r2SCAN gives the (210) surface of Ba2Sc2O5 [Pbam] a γ_surf of 0.9 J/m^2.
r²SCAN+rVV10 predicts that a (331)-oriented surface of zinc-blende AlN (remark: may be polar) has a γ_surf of 3.5 J/m^2.
r2SCAN predicts that the Ir-Pt compound Ir5Pt4 [I4/mmm, #139] has an incompressibility of 323 GPa.
r2SCAN gives the manganese carbide Mn7C3 [Pnma, #62] a calculated band gap of 0.0 eV.
r2SCAN predicts that LuP3O9 [Cc, #9] has a shear modulus of 32 GPa and a Young's modulus of 75 GPa.
r²SCAN+rVV10 predicts that Zr5Ge2Sb2 [Cmce] has a V/N of 21 A^3/atom.
r2SCAN gives a (211)-oriented surface of niobium aluminum carbide Nb3Al2C [P4132, #213] an E_vac − EF of 3.8 eV.
r2SCAN gives SrY2O4 [Pnma] a V/N of 15 A^3/atom. When SrY2O4 (Pnma) is measured, the volume is 14.58 Å³/atom (diffraction).
r²SCAN+rVV10 gives Rb2Al2Sb2O7 [P-3m1, #164] a net magnetization of 0.0 μB/atom.
G0W0@r²SCAN (with r²SCAN's spin-orbit coupling added) predicts that the scandium niobium oxide ScNbO4 [Cmcm, #63] has a calculated lowest direct energy gap at the G0W0 level including spin–orbit interaction of 4.41 eV and a calculated energy of the minimum direct gap above Eg in G₀W₀ with SO coupling of 0.29 eV.
r²SCAN+rVV10 gives GdRuGa3 [Pm-3m] a crystallographic density Dx of 8.93 g cm⁻³, an energy relative to competing phases of 17 meV per atom, a cohesion energy of 4.63 eV per atom and a total density of states (TDOS) at EF of 0.34 per eV per atom.
Boltzmann equation in r²SCAN gives RuTa2O7F [Cmmm, #65] a fraction of the phonon thermal conductivity carried by interband tunneling at 300 K (r2SCAN BTE) of 4.24 % and a r2SCAN average phonon linewidth-to-frequency ratio at 300 K of 2.2 %.